We ran r2SCAN+rVV10 on a sheet of In2SeS (two layers, turned 180°, Se over a hollow) (remark: doubtful) and found that its ionisation energy is 6.25 eV.
We ran PET-OMat-S+D3(BJ) (machine-learned potential) on an isolated sheet of Zn2PBr (bilayer, one layer rotated by 180°, Br directly above P) and found that its interlayer binding energy of the bilayer is 0.207 J/m2.
We ran r2SCAN on Mg2ZnCdHg2Te6 (space group Pmn21) ((2,2) superlattice) and found that its avg. distance from Zn to its 4 NNs is 2.688 Å.
We ran PBEsol on PtSeTe (space group P3m1) and found that its formation enthalpy is -0.41 eV atom⁻¹.
When an isolated sheet of MoTe2 (bilayer, one layer rotated by 180°, Te directly above Mo) is calculated with PBE, the calculated band gap is 0.94 eV.
When CsLaHfZrO6 (space group Cm) ((1,1) superlattice) is calculated with r2SCAN (remark: doubtful), the effective mass of electrons is 0.72 m_e.
We ran PBE on PdPtNi2Ge4 (space group Pm) (1 + 1 superlattice) and found that its density is 9.668 g/cm^3, its ⟨d_NN⟩ is 2.425 Å, its a-axis length is 5.596 Å, its lattice constant b is 3.584 Å, its c-axis length is 6.076 Å and its lattice angle β of the conventional cell is 90.11 degrees.
We ran PBE on Mg2ZnAs2 (space group P-4m2) and found that its density is 4.355 g/cm^3, its ⟨d_NN⟩ is 2.611 Å, its a-axis length is 3.923 Å, its c-axis length is 6.539 Å and its avg. distance from Zn to its 4 NNs is 2.550 Å.
We ran PBE on vacancy-ordered double perovskite Cs2WCl6 (space group Fm-3m) and found that its formation enthalpy is -1.40 eV atom⁻¹. Experiment gives it a formation enthalpy of -1446 kJ/mol, or -1.665 eV/atom (298 K, combustion calorimetry).
We ran MACE-MPA-0 (machine-learned potential) on TaNbCN (space group P3m1) and found that its bulk modulus B_0 is 288 GPa.
When BaSrCuO2Te (space group P4/mmm) ((2,2) superlattice) is calculated with MACE-MPA-0 (machine-learned potential), the bulk modulus B_0 is 59 GPa.
When trigonal Mg3As2 is calculated with PBEsol, the calculated band gap is 0.89 eV. Measurements on Mg3As2 (cubic, Ia-3) find a band gap of 2.6 eV.
We ran PBE on ordered ZrTa0.5Nb0.5CN (space group Pc) ((2,2) superlattice) and found that its N(E) within ~0.4 eV of E_F is 0.310 states/eV per atom.
When ordered PtNiGe0.5Si1.5 (space group Pm) is calculated with PBEsol, the a-axis length is 5.398 Å, the lattice constant b is 3.465 Å, the c-axis length is 5.837 Å, the density is 10.11 g/cm^3, the ⟨d_NN⟩ is 2.345 Å and the lattice angle β of the conventional cell is 90.21 degrees.
When Sr2BiTaO6 (space group Amm2) is calculated with PBEsol (remark: doubtful), the directional harmonic mean hole mass ⟨1/m_h*⟩⁻¹ is 2.005 m_e.
We ran r2SCAN on Pd2AsPBr2 (space group P21) and found that its calculated band gap is 0.15 eV.
When TaWSe2S2 (space group P3m1) ((4,4) superlattice) is calculated with LDA (remark: doubtful), the N(E) within ~0.4 eV of E_F is 0.371 states/eV per atom.
When PdNiGeSi (space group Pm) is calculated with r2SCAN (remark: doubtful: it includes the strain energy of another functional's geometry), the formation enthalpy is -0.41 eV atom⁻¹.
When TaVCo6 (space group Cmme) (2 + 2 superlattice) is calculated with PBEsol, the avg. distance from Ta to its 12 NNs is 2.537 Å.
When ordered ZrMo0.5W0.5Ge2Si2 (space group Pmm2) ((1,1) superlattice) is calculated with PBE+SOC, the N(E) within ~0.4 eV of E_F is 0.388 states/eV per atom.
When ordered Ta0.5Nb0.5C (space group Pmma) is calculated with PET-OMat-S (machine-learned potential), the formation enthalpy is -0.49 eV atom⁻¹.
We ran PBE+D3(BJ) on an isolated sheet of SnS2 (bilayer, 0° twist, S over deeper-lying S) and found that its interlayer binding energy of the bilayer is 0.305 J/m2.
When FePdNiPt (space group P4/mmm) ((2,2) superlattice) is calculated with LDA, the N(E) within ~0.4 eV of E_F is 1.111 states/eV per atom, the spin polarization near E_F is -53.51 % and the maximum local spin moment is 3.062 μB.
We ran PBEsol+D3(BJ) on a sheet of BiSbTe3 and found that its electron affinity is 4.32 eV.
We ran PBEsol on wurtzite GaN and found that its effective mass of electrons is 0.15 m_e. Experiment gives it an electron mass of 0.2 m_e.
We ran HSEsol on an isolated sheet of CdBr2 (bilayer, 0° twist, Br over deeper-lying Br) and found that its calculated minimum direct band gap is 4.206 eV.
When ordered PdGe0.5Si0.5 (space group Pmn21) is calculated with PBE, the N(E) within ~0.4 eV of E_F is 0.283 states/eV per atom.
When V2GaN MAX phase is calculated with LDA, the N(E) within ~0.4 eV of E_F is 0.761 states/eV per atom.
When RuRhCoNi (space group Pm) ((1,1) superlattice) is calculated with PET-OMat-S (machine-learned potential), the Voigt–Reuss–Hill shear modulus is 104.9 GPa, the E_VRH is 271.6 GPa, the Voigt-Reuss-Hill Poisson ratio ν_VRH is 0.294, the aggregate compressional wave velocity V_P is 5.832 km/s, the isotropic aggregate V_S is 3.148 km/s and the elastic-constant Debye temperature T_D is 449.5 K.
When an isolated sheet of HfSe2 is calculated with revTPSS, the ionisation energy is 5.58 eV.
When an isolated sheet of InScSTe2 (180°-twisted bilayer with S directly above non-interfacial Te) is calculated with PBE+D3(BJ) (remark: doubtful), the electron affinity is 4.66 eV.
When chalcopyrite ZnGeAs2 (space group I-42d) is calculated with mBJ, the calculated band gap is 1.12 eV. In the lab, ZnGeAs2 (I-42d) shows a band gap of 1.15 eV.